First-principles data

PBEsol+SOC predicts that tetragonal Ba2Zn7Al (P-4m2, No. 115) has a density of states within about 0.2 eV of the Fermi energy of 0.692 states/eV per atom.

HSE06 predicts that cubic Li6PO5F (F-43m, No. 216) has a computed energy gap of 7.28 eV.

r2SCAN gives hexagonal Fe2Zn3Ge (P63/mmc, No. 194) a density of states within about 0.4 eV of the Fermi energy of 0.389 states/eV per atom, a spin polarization near the Fermi level of -45.81 % and a largest local magnetic moment (spin contribution) of 2.980 Bohr magnetons.

r2SCAN predicts that orthorhombic Cs2FeSe2 (Ibam, No. 72) has a Debye temperature from elastic wave velocities of 125.0 K.

PBEsol gives monoclinic Ca2LuAgTe4 (P2/m, No. 10) an average volume per atom of 29.1 Å³ per atom.

PBEsol predicts that tetragonal Ta2C (I4/mcm, No. 140) has a formation enthalpy of -0.20 eV per atom. In experiments on Ta2C (α, hexagonal, P-3m1), the formation enthalpy is -197.6 kJ/mol (298 K).

PBEsol+SOC gives cubic NpTe (Fm-3m, No. 225) a magnetization M of 1.89 μB/atom.

SCAN gives rhombohedral Ta2W3Nb2 (R-3m, No. 166) a formation enthalpy of -0.04 eV per atom.

GAM predicts that monoclinic ZrMoSn2S8 (C2/m, No. 12) has a density of states within about 0.4 eV of the Fermi energy of 0.465 states/eV per atom.

LDA gives ScLaSe3 (P21/m) a formation enthalpy of -1.83 eV per atom.

SCAN predicts that orthorhombic BaGa2Se4 (Cccm, No. 66) (+2.25% biaxial strain in the (010) plane, other dimensions held) has an electron effective mass m* of 0.42 m_e.

optB88-vdW predicts that hexagonal Al3Y3AgCuZn (P-6, No. 174) (on the lattice of Mg3Y3AgCuZn) has a density of states within about 0.2 eV of the Fermi energy of 0.540 states/eV per atom.

LDA predicts that monoclinic MnReB8 (P2/m, No. 10) (remark: doubtful: it includes the strain energy of another functional's geometry) has a formation enthalpy of -0.20 eV per atom.

BEEF-vdW predicts that Fe4CoPb2 (R-3m) has a magnetization M of 1.50 μB/atom.

SCAN0 gives GaAl3SbAs3 (P3m1) (-1.2% biaxial strain in the (0001) plane) a computed direct band gap of 1.578 eV.

MACE-MPA-0 (machine-learned potential) gives Mn2Fe3Al3 (Pmmm) (remark: doubtful: it relaxed to a cell whose proportions differ from the given one's by over 8%) an average volume per atom of 12.4 Å³ per atom.

SCAN predicts that tetragonal Li2TlAsS4 (I-42m, No. 121) (+1.5% biaxial strain in the (100) plane) has a computed energy gap of 1.71 eV.

LAK gives Na2SiAsP (Ima2) an electron effective mass m* of 0.66 m_e.

r2SCAN gives CaCrRh2 (P4/mmm) (at 9 GPa) a magnetization M of 0.63 μB/atom.

PET-MAD-S 1.6 (machine-learned potential) predicts that monoclinic ordered Hf0.5Ti0.5SnS4 (C2/m, No. 12) (+1.2% biaxial strain in the (001) plane) has an elastic strain energy of 2.186 meV/atom and a mean in-plane stress (negative in compression) of 1.257 GPa.

LDA gives rhombohedral KHfTe2 (R3m, No. 160) a formation enthalpy of -0.92 eV per atom.

GLLB-SC predicts that orthorhombic Al4ZrGeS10 (Amm2, No. 38) (+0.5% biaxial strain in the (100) plane) has a computed direct band gap of 1.572 eV.

LDA predicts that AsS (Cmc21) (remark: doubtful: it includes the strain energy of another functional's geometry) has a formation enthalpy of 0.02 eV per atom. When AsS (realgar (α), P21/c) is measured, the formation enthalpy is -34.5 kJ/mol (298 K).

SCAN gives triclinic LiBaYICl5 (P1, No. 1) an electron effective mass m* of 1.96 m_e.

r2SCAN predicts that rhombohedral YGe3O6H3 (R3m, No. 160) (on the lattice of ScGe3O6H3) has a nearest-neighbor distance averaged over all atoms of 1.408 angstrom and an average nearest-neighbor distance at the 6-coordinate Y site of 2.243 angstrom.

r2SCAN gives monoclinic Rb3NbCO8 (Cm, No. 8) an average volume per atom of 17.4 Å³ per atom.

M05 predicts that InSbSeTe2 (R3m) has a computed energy gap of 1.28 eV.

HLE16 gives monoclinic Sn2ZnO3 (P21/m, No. 11) a hole eff. mass (directional harmonic avg.) of 0.983 m_e.

r2SCAN predicts that MgSc2Fe (P4/mmm) (-2% biaxial strain in the (001) plane) has a frequency of the lowest Γ-point optical mode (negative values denote imaginary frequencies) of 141.2 cm-1.

PBEsol predicts that tetragonal ordered Ir2Mg0.5Zn0.5Al (I4/mmm, No. 139) has an average volume per atom of 13.6 Å³ per atom.

PBEsol gives cubic FeCo2Ga (Fm-3m, No. 225) (at 6 GPa) a magnetization M of 1.24 μB/atom. As measured, FeCo2Ga (Fm-3m) at ambient pressure has a net moment of 1.26 μB/atom.

PET-OMat-S (machine-learned potential) predicts that trigonal Fe5Ge (P-3m1, No. 164) (+0.5% biaxial strain in the (11-20) plane) has an average volume per atom of 11.8 Å³ per atom.